{"formula": "ErAu2", "sg": "I4/mmm", "xc": "HSE06+D3", "formation energy from the elements [eV atom⁻¹]": -0.93}
{"formula": "C54 titanium disilicide", "xc": "r2SCAN+D3", "elastic constant C33 [GPa]": 451, "elastic constant C44 [GPa]": 80.8, "elastic constant C66 [GPa]": 130}
{"formula": "Heusler Ru2HfSn", "sg": "Fm-3m", "xc": "B3LYP", "lattice parameter a [angstrom]": 6.466}
{"formula": "orthorhombic yttrium trifluoride", "xc": "SCAN", "volume per atom [A^3/atom]": 11.9, "lab value": "volume = 11.96 Å³/atom (diffraction)"}